Calculated properties

According to r2SCAN, U2Re2Os (Cmcm) has an incompressibility of 191 GPa.

At the r2SCAN+rVV10 level, scandium(III) selenide (Fddd) shows a density of 4.55 g/cm3 and a cohesive energy per atom of 5.28 eV atom⁻¹. When Sc2Se3 (Fddd) is measured, the density is 4.55 g/cm³ (Sc2S3 type, orthorhombic, 298 K) and the cohesive energy is 4.91 eV per atom (heats of formation).

At the r2SCAN level, Ba4In2O5Cl4 (P4/mmm) shows a calculated energy gap of 1.89 eV.

According to a test of r2SCAN's magnetic order (no splitting calculated), NaSrCrH6 (F-43m) has an average altermagnetic splitting ⟨ΔE⟩ from HSE06 of 0.000 eV.

According to r2SCAN, monoclinic vanadium(III) oxide has an average volume per atom of 9.9 Å³/atom. Experiment gives it a volume of 10.01 Å³/atom (diffraction).

At the r2SCAN+D4 level, Nb3I7 (P-1) shows an average volume per atom of 34.5 Å³/atom.

At the PBE level, Tl3SbBr6 (P2_1/c) shows a magnetic moment of 0.00 μ_B/atom.

According to r2SCAN, CeCo3P2 (Pmm2) has a density of 7.59 g/cm3, a cohesive energy per atom of 4.95 eV atom⁻¹ and a DOS at the Fermi level of 0.49 per eV per atom.

According to r2SCAN, NH4FeO2 (I-42d) has a density of 2.63 g/cm3, an E_hull (compound itself excluded from the hull) of 16 meV/atom and a cohesive energy per atom of 3.94 eV atom⁻¹.

According to r2SCAN, KLa2FeO4 (P-3m1) (remark: the magnetic order is undecided) has a magnetic moment of 0.38 μ_B/atom.

According to PBE, CePtIn (Pnma) has a magnetic moment of 0.28 μ_B/atom.

According to G0W0@r2SCAN (with r2SCAN's spin-orbit coupling added), Hg2SnS4 (I-4) has a calculated minimum direct band gap (G0W0+SOC) of 1.76 eV and a calculated offset of the smallest direct gap above the band gap in G0W0 with SOC of 0.00 eV.

According to the RPA on the volume (on PBEsol's orbitals), Cu2ZnB2S5 (C222_1) has an equilibrium volume V0 within the random phase approximation (RPA) of 15.15 Å³/atom.

At the r2SCAN0 level, cubic cesium calcium bromide shows a magnetic moment of 0.00 μ_B/atom.

At the r2SCAN level, Ba2Cr3O4Cl2 (I4/mmm) shows an average volume per atom of 20.0 Å³/atom.

At the r2SCAN+rVV10 level, KLi2As (Pmmn) shows a density of 2.32 g/cm3, an E_hull (compound itself excluded from the hull) of -13 meV/atom and a cohesive energy per atom of 2.52 eV atom⁻¹.